Calculated properties

Crystal & Space group & System & Functional & Remark & Result & experiment \\
\hline
La$_{8}$Ge$_{5}$Te & I$\bar{4}$, #82 & - & r2SCAN & - & cell parameter a 9.452 Å; lattice parameter c 9.373 Å & - \\
BaYAgS2Se & Cmcm & As substituting for Se, 1 in 6 & r2SCAN & - & cell parameter a 4.144 Å; lattice parameter b 14.06 Å; lattice parameter c 10.62 Å; mean distance between the dopant and its 6 nearest neighbours 2.877 Å; ΔV$_{atom}$/V$_{atom}$ 0.105 % & - \\
ZrMo2N3 & P63/mcm & Ru substituting for Mo, 1 in 12 & r2SCAN & - & cell parameter a 5.081 Å; lattice parameter c 5.740 Å; mean distance between the dopant and its 6 nearest neighbours 2.213 Å; ΔV$_{atom}$/V$_{atom}$ 0.009 % & - \\
ZrNbSb & Pnma, #62 & - & r2SCAN & - & cell parameter a 7.373 Å; lattice parameter b 3.811 Å; lattice parameter c 8.955 Å; mass density 8.075 g/cc; mean nearest-neighbour (NN) spacing 2.835 Å; min. internuclear distance 2.787 Å & - \\
SmSeO$_{3}$Cl & Pnma, #62 & - & PBEsol & - & cell parameter a 7.210 Å; lattice parameter b 7.103 Å; lattice parameter c 8.940 Å; mass density 4.538 g/cc; mean nearest-neighbour (NN) spacing 1.974 Å; min. internuclear distance 1.690 Å & a = 7.3, b = 7.079, c = 8.956 Å (on the paper's own axes) \\
Au$_{4}$CuInSn$_{6}$ & R3, #146 & - & r2SCAN & - & cell parameter a 7.658 Å; lattice parameter c 16.45 Å & - \\
ScBiRu$_{2}$O$_{6}$ & R3, #146 & - & r2SCAN & - & cell parameter a 5.460 Å; lattice parameter c 13.73 Å & - \\
W3MoGeSi7 & Imm2 & Zr substituting for W (next to 1 Ge and 9 Si), 1 in 9 & r2SCAN & - & cell parameter a 4.580 Å; lattice parameter b 9.162 Å; lattice parameter c 7.914 Å; mean distance between the dopant and its 10 nearest neighbours 2.683 Å; ΔV$_{atom}$/V$_{atom}$ 1.689 % & - \\
Cr & Pm$\bar{3}$n, #223 & Mo at a substitutional site (14-fold site), 1 in 32 & r2SCAN & - & cell parameter a 4.528 Å; mean distance between the dopant and its 14 nearest neighbours 2.665 Å; ΔV$_{atom}$/V$_{atom}$ 1.299 % & - \\
BaAg2SiSTe3 & P1 & Bi substituting for Te (site 3 of 3), 8.33% Bi & r2SCAN & - & cell parameter a 6.528 Å; lattice parameter b 6.867 Å; lattice parameter c 7.012 Å; mean distance between the dopant and its 3 nearest neighbours 2.809 Å; ΔV$_{atom}$/V$_{atom}$ 0.214 % & - \\
Mg$_{8}$LaZn$_{4}$ & I4/mmm, #139 & substitutional In on the Zn site (site 1 of 2), 1 in 16 & PBEsol & - & cell parameter a 9.753 Å; lattice parameter c 5.521 Å; mean distance between the dopant and its 10 nearest neighbours 2.946 Å; ΔV$_{atom}$/V$_{atom}$ 1.032 % & - \\
Ag$_{2}$CdSiS$_{4}$ & Pmn2$_{1}$, #31 & substitutional Bi on the Si site, 1 in 4 & HSE06 & - & cell parameter a 7.852 Å; lattice parameter b 7.143 Å; lattice parameter c 6.676 Å; mean distance between the dopant and its 4 nearest neighbours 2.574 Å; ΔV$_{atom}$/V$_{atom}$ 3.939 % & - \\
Hf$_{6}$C$_{3}$N$_{2}$O & P$\bar{1}$, #2 & - & r2SCAN & - & cell parameter a 3.238 Å; lattice parameter b 6.504 Å; lattice parameter c 7.269 Å & - \\
LiMgInO$_{3}$ & Imm2, #44 & substitutional Cl on the O site (site 3 of 3), 1 in 15 & r2SCAN & - & cell parameter a 3.125 Å; lattice parameter b 4.409 Å; lattice parameter c 9.538 Å; mean distance between the dopant and its 6 nearest neighbours 2.485 Å; ΔV$_{atom}$/V$_{atom}$ 7.129 % & - \\
Sr2Pd4CuGa3 & P-4m2 & Zn substituting for Pd (site 1 of 3), 12.5% Zn & r2SCAN & - & cell parameter a 4.400 Å; lattice parameter c 10.17 Å; mean distance between the dopant and its 4 nearest neighbours 2.550 Å; ΔV$_{atom}$/V$_{atom}$ 0.626 % & - \\
cotunnite-type CaF$_{2}$ & - & - & HSE06 & - & cell parameter a 5.961 Å; lattice parameter b 3.608 Å; lattice parameter c 7.015 Å & a = 6.018, b = 3.614, c = 7.023 Å (single crystal, single-crystal X-ray diffraction, on the paper's own axes) \\
RuPt$_{9}$Pd$_{2}$ & P4/mmm, #123 & substitutional Au on the Pt site (site 1 of 4), 1 in 18 & r2SCAN & - & cell parameter a 3.911 Å; lattice parameter c 11.87 Å; mean distance between the dopant and its 12 nearest neighbours 2.767 Å; ΔV$_{atom}$/V$_{atom}$ 0.538 % & - \\
WPd2 & I4/mmm & - & r2SCAN & - & cell parameter a 2.755 Å; lattice parameter c 11.94 Å & - \\
Sr$_{4}$Ti$_{4}$O$_{11}$ & Pmm2, #25 & substitutional N on the O site (site 1 of 5), 1 in 22 & r2SCAN & - & cell parameter a 5.539 Å; lattice parameter b 7.825 Å; lattice parameter c 5.542 Å; mean distance between the dopant and its 2 nearest neighbours 1.908 Å; ΔV$_{atom}$/V$_{atom}$ 0.151 % & - \\
TiNb$_{3}$Co$_{8}$ & P3m1, #156 & - & r2SCAN & doubtful & cell parameter a 4.784 Å; lattice parameter c 7.783 Å & - \\
CrMn$_{2}$Ni & Fm$\bar{3}$m, #225 & - & PBEsol & doubtful & cell parameter a 5.644 Å & - \\
HfZrTi$_{2}$As$_{2}$ & I4mm, #107 & - & r2SCAN & - & cell parameter a 3.763 Å; lattice parameter c 14.81 Å & - \\
SnSi$_{3}$C$_{2}$Ge$_{2}$ & C2, #5 & substitutional Ga on the Si site (site 1 of 2), 1 in 18 & r2SCAN & - & cell parameter a 11.10 Å; lattice parameter b 5.104 Å; lattice parameter c 5.170 Å; mean distance between the dopant and its 2 nearest neighbours 2.052 Å; ΔV$_{atom}$/V$_{atom}$ 0.596 % & - \\
Y$_{4}$CNO$_{2}$ & I4/mmm, #139 & - & r2SCAN & - & cell parameter a 4.910 Å; lattice parameter c 9.739 Å & - \\